Calculated properties

C1 Ge3 Nb5 (P6_3/mcm) was studied in r2SCAN, intrinsic part, bands filled at 300 K, where its unconventional spin Hall conductivity (r²SCAN, spin polarisation along the spin flow) equals 6 ħ/e S/cm and its spin Hall conductivity σ_SH from the r2SCAN meta-GGA equals -218 ħ/e S/cm.
AgCd2GaS4 (Pmn21) (wavelength: 513, thickness: 500, diameter: 20, bias: 1.2, gap: HSE06, bands: semilocal) was studied in AMSET (on r2SCAN's bands), where its μ_e in the photodiode equals 248.7 cm2/V·s and its μ_p in the photodiode equals 15.7 cm2/V·s.
Ca1 Co1 O6 Si2 (C2/c) was studied in r2SCAN+U, where its lowest optical phonon frequency ω_opt(Γ) equals 109 1/cm.
Within r2SCAN meta-GGA, Ce1 Ir2 P2 (P4/nmm) is found to have a V/N of 17 Å^3/atom.
Within HSE06 hybrid DFT, SrGaSbO5 (C2/c) is found to have a lattice thermal conductivity κ_a at 300 K (Boltzmann transport, HSE06 hybrid functional) of 5.75 W/m·K, a κ_L along b at 300 K (BTE, HSE06) of 4.71 W/m·K, a c-axis lattice thermal conductivity at 300 K from the Boltzmann transport equation with HSE06 of 5.68 W/m·K, a κ-weighted median phonon MFP (HSE06, BTE, 300 K) of 32.9 nm, an average isotopically pure lattice thermal conductivity at 300 K (BTE, HSE06) of 5.85 W/m·K and a HSE06-BTE ratio of four-phonon to total scattering for heat-conducting modes at T = 300 K of 8.5 %.
When Bi1 Te1 (P-3m1) is measured, the formation enthalpy is -34 kJ/mol (298 K, EMF of concentration cells). Bi1 Te1 (P-3m1) was studied in optB86b-vdW, where its E_f equals -0.2 eV atom⁻¹.
As measured, MgTe (wurtzite (B4), P63mc) has a formation enthalpy of -208 kJ/mol (298 K). MgTe (F-43m) was studied in r2SCAN meta-GGA, where its E_f equals -1.1 eV atom⁻¹.
The (01-12) surface of Zr8N5 (R-3m) was studied in r2SCAN meta-GGA, where its γ_surf equals 1.6 J m-2.